Simulation summary

At the GFN1-xTB (tight binding) level, cobalt iridium nickel silicide (CoIrNi₂Si₈) (space group R3̄m) shows a cell volume per atom of 14.9 Å³ per atom.
At the PBE+D3(BJ) level, GaPO4 (space group I-4) shows a cell volume per atom of 14.6 Å³ per atom. In experiments on GaPO4 (P3121), the volume is 12.74 Å³/atom (293 K, diffraction).
According to PET-MAD-S 1.6 (machine-learned potential), orthorhombic CdP₂ has a cell volume per atom of 23.4 Å³ per atom. As measured, it has a volume of 23.07 Å³/atom (diffraction).
According to DFT-PBE, silver tantalum phosphide (AgTaP₂) (space group R3̄m) (under an applied pressure of 5 GPa) has a cell volume per atom of 16.7 Å³ per atom.